{"formula": "Na5F4Br", "sg": "I4/m, no. 87", "xc": "DFT (LDA)", "cell volume per atom [Å³ per atom]": 14.3}
{"formula": "AlGa2PAs2", "sg": "Cm, no. 8", "xc": "GFN1-xTB (tight binding)", "cell volume per atom [Å³ per atom]": 22.7}
{"formula": "ZnBaGe", "sg": "P63/mmc, no. 194", "case": "+2.4% isotropic strain within the (0001) plane", "xc": "DFT-r2SCAN", "cell volume per atom [Å³ per atom]": 28.5, "expt.": "unstrained ZnBaGe (P63/mmc): volume 27.68 Å³/atom (diffraction)"}
{"formula": "delafossite CuScO2", "sg": "R-3m, no. 166", "xc": "DFT-PBEsol", "cell volume per atom [Å³ per atom]": 12.6, "expt.": "volume 12.75 Å³/atom (diffraction)"}